Calculated properties

trigonal Ge7Si3Sn2 in P3m1 by PBE => lattice constant a 4.113 Å, lattice constant c 20.38 Å
Sr2N in R-3m by PBEsol => lattice constant a 3.798 Å, lattice constant c 20.66 Å, density 3.652 g/cm³, mean distance to the nearest neighbour 2.582 Å, shortest distance between two atoms 2.582 Å [expt.: a = 3.85 Å, density 3.547 g/cm³ (X-ray)]